Crystal; Space group; Theory; Result; lab value
ZnAs2; I4122; hybrid DFT (HSE06); calculated direct gap Eg^dir 1.54 eV; ZnAs2 (P21/c): band gap 0.92 eV
orthorhombic Na2 S1 Se2 Ti1; Pmmn, no. 59; hybrid DFT (HSE06); calculated direct gap Eg^dir 2.18 eV; -
tetragonal Li1 Lu1 O2; I4_1/amd, no. 141; hybrid DFT (HSE06); calculated direct gap Eg^dir 5.90 eV; -
LiMgBr3; R-3; hybrid DFT (HSE06); calculated direct gap Eg^dir 5.60 eV; -
monoclinic Li2 Na5 O16 P5; C2/c, no. 15; r2SCAN+rVV10; calculated direct gap Eg^dir 5.63 eV; -
monoclinic Ge2 In1 Li1 Se4; C2/m, no. 12; hybrid DFT (HSE06); calculated direct gap Eg^dir 1.09 eV; -
tetragonal Al1 Ga1 N2; P-4m2, no. 115; hybrid DFT (HSE06); "calculated direct gap Eg^dir 4.07 eV; theoretical density 4.76 g cm⁻³; E_compound − E_competing phases 21 meV per atom"; -
CaBiS2Cl; C2/m; r2SCAN+rVV10; calculated direct gap Eg^dir 2.60 eV; -
cubic Cd1 F6 Zr1; Fm-3m, no. 225; hybrid DFT (HSE06); calculated direct gap Eg^dir 8.60 eV; -
hexagonal Cl9 Cs3 Ge1 Mn2; P6_3/mmc, no. 194; hybrid DFT (HSE06); calculated direct gap Eg^dir 4.28 eV; -
α-YSF; -; DFT (r2SCAN); calculated direct gap Eg^dir 1.79 eV; -
orthorhombic S2 Si1; Pna2_1, no. 33; hybrid DFT (HSE06); calculated direct gap Eg^dir 4.31 eV; -
orthorhombic C1 O4 Zr1; Amm2, no. 38; hybrid DFT (HSE06); calculated direct gap Eg^dir 4.87 eV; -
tetragonal PtO; -; hybrid DFT (HSE06); calculated direct gap Eg^dir 1.03 eV; -
rhombohedral Br6 In3 Sc1; R-3, no. 148; vdW-DF-cx; calculated direct gap Eg^dir 2.25 eV; -
monoclinic Br4 Cl1 Cs1; P2_1/m, no. 11; hybrid DFT (HSE06); calculated direct gap Eg^dir 3.28 eV; -
orthorhombic Cs2 Pt1 S2; Immm, no. 71; hybrid DFT (HSE06); calculated direct gap Eg^dir 2.74 eV; -
trigonal Ca2 F2 O1; P-3m1, no. 164; hybrid DFT (HSE06); calculated direct gap Eg^dir 6.35 eV; -
monoclinic B2 O9 W2; Pc, no. 7; hybrid DFT (HSE06); calculated direct gap Eg^dir 4.01 eV; -
LaGaO3; Pm-3m; hybrid DFT (HSE06); "calculated direct gap Eg^dir 5.00 eV; theoretical density 7.34 g cm⁻³; E_compound − E_competing phases 60 meV per atom"; "LaGaO3 (orthorhombic perovskite, Pnma): band gap 4.4 eV; LaGaO3 (perovskite, Pnma): density 7.208 g/cm³ (from unit-cell volume)"
tetragonal B2 Be1 Se4; P4_2/m, no. 84; hybrid DFT (HSE06); calculated direct gap Eg^dir 3.11 eV; -
monoclinic Au1 Na1 Te2; P2_1/c, no. 14; hybrid DFT (HSE06); calculated direct gap Eg^dir 0.37 eV; -
rhombohedral Bi1 Li1 Se2; R-3m, no. 166; hybrid DFT (HSE06); calculated direct gap Eg^dir 1.57 eV; -
orthorhombic As7 Cl2 Ga9 S2; Pmn2_1, no. 31; hybrid DFT (HSE06); calculated direct gap Eg^dir 1.39 eV; -
monoclinic Ag1 P1 S3; C2/m, no. 12; hybrid DFT (HSE06); calculated direct gap Eg^dir 2.64 eV; -
tetragonal Ag2 Br1 Ga1 Te2; I-4m2, no. 119; hybrid DFT (HSE06); "calculated direct gap Eg^dir 0.82 eV; theoretical density 5.52 g cm⁻³; E_compound − E_competing phases 39 meV per atom"; -
hexagonal Au1 S2 Sc1; P6_3/mmc, no. 194; hybrid DFT (HSE06); calculated direct gap Eg^dir 2.15 eV; -
monoclinic Hf1 S3; P2_1/m, no. 11; hybrid DFT (HSE06); calculated direct gap Eg^dir 2.03 eV; Hf1 S3 (monoclinic ZrSe3-type, P21/m): smallest direct gap 2.3 eV (nanostructure, UV-vis-NIR absorption)
tetragonal Li1 O2 Tl1; I4_1/amd, no. 141; hybrid DFT (HSE06); calculated direct gap Eg^dir 2.52 eV; -
triclinic Ga2 In1 Se3; P1, no. 1; hybrid DFT (HSE06); calculated direct gap Eg^dir 1.57 eV; -
AgAlSiTe4; I-4; hybrid DFT (HSE06); calculated direct gap Eg^dir 2.42 eV; -
trigonal Al1 Ba1 H1 Si1; P-3m1, no. 164; hybrid DFT (HSE06); calculated direct gap Eg^dir 0.27 eV; -